First-principles data

Formula; Symmetry; measured; Method; Atomic volume [Å^3/atom]
chalcopyrite LiAlTe2; -; -; r²SCAN+rVV10; 29.6
La2MnGe4; Amm2; -; DFT-r2SCAN; 22.9
Hg2Cd3SeS4; Imm2; -; DFT-r2SCAN; 26.3
D022 TaAl3; -; volume = 15.75 Å³/atom (293 K, diffraction); DFT-r2SCAN; 15.6